First-principles data

When gadolinium scandium oxide (GdScO3) [P63/mmc, no. 194] is calculated with r2SCAN meta-GGA, the computed energy gap is 3.40 eV.
When CoNi3 [P4/nmm] is calculated with HSE06 hybrid DFT (remark: doubtful: the cell isn't fully relaxed), the computed energy gap is 0.00 eV.
In experiments on Al4C3 (R-3m), the band gap is 2.3 eV (single crystal, optical absorption). We ran DD-RSH-CAM on rhombohedral Al4C3 and found that its computed energy gap is 2.31 eV.
We ran WC on LaY2RhPd2Sn3 [Amm2, no. 38] and found that its computed energy gap is 0.00 eV.
When uranium thallium selenide (U2TlSe6) [Immm, no. 71] is calculated with r2SCAN meta-GGA, the computed energy gap is 0.00 eV.
When Ge2Sb4SeTe7 [Pm, no. 6] is calculated with HSE06 hybrid DFT, the computed energy gap is 0.38 eV.
Measurements on AgGaS2 (I-42d) find a band gap of 2.73 eV (direct). We ran r2SCAN meta-GGA on silver gallium sulfide (AgGaS2) [R-3m, no. 166] and found that its computed energy gap is 1.24 eV.
When ZrTi3Co2Ni2Ge4 [Pm] is calculated with DFT-LDA, the computed energy gap is 0.00 eV.
We ran HSE06 hybrid DFT on indium aluminum telluride (InAlTe2) [Cm, no. 8] (uniaxially strained by -1.5% along [100]) and found that its computed energy gap is 0.98 eV.
We ran TASK on BaSb3 [P21/c] (at 8 GPa) and found that its computed energy gap is 0.00 eV.
When SnSi4CGe4 [I-4m2, no. 119] is calculated with HSE06 hybrid DFT, the computed energy gap is 0.00 eV.
We ran HSE06+D3(BJ) on C7H6ClNO4S [P-1] (-0.5% uniaxial strain along [001]) (remark: doubtful: the cell may not be fully relaxed) and found that its computed energy gap is 3.65 eV.
When yttrium copper oxide (YCuO3) [R-3c, no. 167] is calculated with M06-SX, the computed energy gap is 0.00 eV.
When hexaiodobenzene (C6I6) (under biaxial strain of -2.25% in the (001) plane, other dimensions fixed) is calculated with HSE06+D3, the computed energy gap is 2.05 eV.
We ran HSE06 hybrid DFT on the Nb-Mo compound Nb3Mo13 [Amm2, no. 38] and found that its computed energy gap is 0.00 eV.
When CsCaSbCl6 [P312] is calculated with DFT (PBEsol), the computed energy gap is 3.49 eV.